First-principles data

Formula & Symmetry & System & measured & Functional & Remark & Average volume per atom [Å^3/atom] \\
\hline
orthorhombic TaHf$_3$Si$_8$ & C222, No. 21 & - & - & PET-OMat-S (machine-learned potential) & - & 16 \\
VNF & Cmmm & - & - & DFT-PBEsol & not the ground state & 10 \\
rhombohedral InGaPSb & R3m, No. 160 & -1.6% uniaxial strain along [0001] & - & PET-MAD-S 1.6 (machine-learned potential) & - & 27 \\
Tl3ClBr2 & P-6m2 & - & - & DFT-PBEsol & - & 34 \\
orthorhombic manganese silicon nitride & Pna2$_1$, No. 33 & +3.6% biaxial strain in the (001) plane & unstrained MnSiN2 (Pna21): volume 10.89 Å³/atom (diffraction) & DFT-PBEsol & - & 11 \\
tetragonal ordered Hf$_{0.5}$Ti$_{0.5}$N & P4/mmm, No. 123 & at 7.5 GPa & - & DFT-PBEsol & - & 10 \\
orthorhombic Ta$_2$CrRbO$_7$ & Pmc2$_1$, No. 26 & - & - & PBE+U & - & 14 \\
monoclinic ordered W$_{0.875}$Mo$_{0.125}$ & C2/m, No. 12 & - & - & optB88-vdW & - & 16 \\
orthorhombic AgCa & Cmcm, No. 63 & +0.5% biaxial strain in the (001) plane & unstrained AgCa (Cmcm): volume 27.05 Å³/atom (diffraction) & MACE-MPA-0 (machine-learned potential) & - & 28 \\
B1 cadmium(II) oxide & - & - & volume 12.94 Å³/atom (diffraction) & DFT (LDA) & - & 13 \\
trigonal ordered In$_{0.5}$Ga$_{0.5}$N & P3m1, No. 156 & - & - & GFN1-xTB (tight binding) & - & 15 \\
tetragonal Al$_7$Sn & P4/mmm, No. 123 & - & - & PET-OMat-S (machine-learned potential) & - & 18 \\
tetragonal TiZrHf$_2$S$_8$ & P$\bar{4}$2m, No. 111 & at 5 GPa & - & MACE-MPA-0 (machine-learned potential) & - & 19 \\
hexagonal Co$_6$WTa & P$\bar{6}$m2, No. 187 & - & - & DFT-r2SCAN & - & 11 \\
hexagonal molybdenum dinitride & P6$_3$/mmc, No. 194 & - & - & DFT-PBEsol & - & 9 \\
orthorhombic AlBSb$_2$ & Amm2, No. 38 & - & - & PBE+D3(BJ) & - & 22 \\
orthorhombic Ni$_2$PtCo & Cmmm, No. 65 & - & - & DFT-PBEsol & - & 12 \\
tetragonal FeSrCO$_2$ & P4/mmm, No. 123 & - & - & rev-vdW-DF2 & - & 12 \\
hexagonal BiSc$_6$Sb & P$\bar{6}$m2, No. 187 & - & - & RPBE & - & 24 \\
monoclinic ordered CdS$_{0.75}$Se$_{0.25}$ & Pm, No. 6 & - & - & DFT-r2SCAN & - & 26 \\
HfNb2TiC4 & C2/m & +2.4% biaxial strain in the (001) plane & - & DFT-PBE & - & 12 \\
2H-CuGaO2 & P63/mmc & -1% biaxial strain in the (11-20) plane & unstrained CuGaO2 (R-3m): volume 11.32 Å³/atom (diffraction) & PET-OMAD-S (machine-learned potential) & - & 11 \\
tetragonal Zn$_2$PdTi & P4/mmm, No. 123 & - & - & DFT-PBEsol & - & 14 \\
Ga3PAs2 & P3m1 & - & - & PET-OMAD-S (machine-learned potential) & - & 22 \\
WC-type NbN & P-6m2 & at 12 GPa & NbN (P-6m2) at ambient pressure: volume 10.44 Å³/atom (diffraction) & PET-OMat-S (machine-learned potential) & - & 11 \\
orthorhombic ReSnS$_2$Te$_2$ & Pmn2$_1$, No. 31 & - & - & rev-vdW-DF2 & - & 25 \\
tetragonal Al$_2$GaPAs$_2$ & I$\bar{4}$m2, No. 119 & - & - & PET-OMAD-S (machine-learned potential) & - & 22 \\
cubic cesium lead trichloride & - & - & volume 35.22 Å³/atom (diffraction) & DFT-PBE & - & 38 \\
trigonal ordered WSe$_{1.25}$Te$_{0.75}$ & P3m1, No. 156 & - & - & PBE+D3(BJ) & - & 21 \\
A-type yttrium(III) oxide & P$\bar{3}$m1, No. 164 & +2% biaxial strain in the (11-20) plane & unstrained Y2O3 (Ia-3): volume 14.89 Å³/atom (diffraction) & DFT-PBEsol & - & 14 \\
rhombohedral Ti$_2$AlCuO$_6$ & R3, No. 146 & - & - & MACE-MPA-0+D3(BJ) (machine-learned potential) & - & 10 \\
orthorhombic MoIrO$_5$ & Amm2, No. 38 & -0.8% biaxial strain in the (001) plane & - & DFT-PBE & - & 13 \\